EuHg (Pm-3m)
functional: r2SCAN
shear modulus: 22.4 GPa
elastic modulus: 57 GPa

LaTh2H6 (I4/mmm)
functional: r²SCAN+rVV10
shear modulus: 32 GPa
elastic modulus: 86 GPa

CoPt₂O₆ (P4₂/mnm)
functional: r²SCAN+U
shear modulus: 92 GPa
elastic modulus: 244 GPa

lithium aluminum tetrafluoride (Pnc2)
functional: r2SCAN
shear modulus: 52 GPa
elastic modulus: 127 GPa

Li₂(N₃)Cl (Pmc2₁)
functional: PBE
shear modulus: 4.9 GPa
elastic modulus: 13 GPa

GdMg₈ (P3̄m1)
functional: PBE
shear modulus: 15 GPa
elastic modulus: 39 GPa

NiW2O6 (P42/mnm)
functional: r2SCAN
shear modulus: 119 GPa
elastic modulus: 306 GPa

monocalcium ferrite (Cmcm)
functional: r²SCAN+U
shear modulus: 90.8 GPa
elastic modulus: 233 GPa

CoTcO₄ (C2/m)
functional: r²SCAN+U
shear modulus: 84 GPa
elastic modulus: 218 GPa

LaCu₂ (P6/mmm)
functional: r2SCAN
shear modulus: 17 GPa
elastic modulus: 48 GPa

TaV₂ (P6₃/mmc)
functional: PBE
shear modulus: 57 GPa
elastic modulus: 155 GPa
experiment: TaV2 (Fd-3m): shear modulus 47.8 GPa (10 K, resonant ultrasound spectroscopy); TaV2 (alloy, Im-3m): Young's modulus 143.8 GPa (295 K, resonant ultrasound spectroscopy)

LiMgN (F-43m), no spin
functional: r2SCAN
shear modulus: 92 GPa
elastic modulus: 214 GPa

K₄Zn₃Sb₃ (R3m)
functional: r²SCAN+rVV10
shear modulus: 10.8 GPa
elastic modulus: 27.9 GPa

TlCuS (Pnma)
functional: r²SCAN+rVV10
shear modulus: 9 GPa
elastic modulus: 24 GPa

Lu₃MgAu₂In₃ (P6̄2m)
functional: r2SCAN
shear modulus: 42 GPa
elastic modulus: 108 GPa

LaCo₂Ni₂B₄ (P4̄)
functional: r2SCAN
shear modulus: 84.8 GPa
elastic modulus: 221 GPa

YCoC (P4₂/mmc)
functional: r2SCAN
shear modulus: 62 GPa
elastic modulus: 161 GPa

TlIrS₂ (P6₃/mmc)
functional: r²SCAN+rVV10
shear modulus: 33 GPa
elastic modulus: 88 GPa

VRe₃ (Pm3̄n)
functional: r2SCAN
shear modulus: 127 GPa
elastic modulus: 338 GPa

LaAu₂Sn (Fm3̄m)
functional: r2SCAN
shear modulus: 15.2 GPa
elastic modulus: 43 GPa

HoScO₂Br₂ (Pmmn)
functional: r²SCAN+rVV10
shear modulus: 27 GPa
elastic modulus: 66 GPa

NiV₂N₂ (I4/mmm), no spin
functional: r2SCAN
shear modulus: 128 GPa
elastic modulus: 331 GPa

MgNb₂O₄ (Pnnm)
functional: r2SCAN
shear modulus: 123 GPa
elastic modulus: 301 GPa

V₆Ge₂C (C2/m)
functional: r2SCAN
shear modulus: 95 GPa
elastic modulus: 246 GPa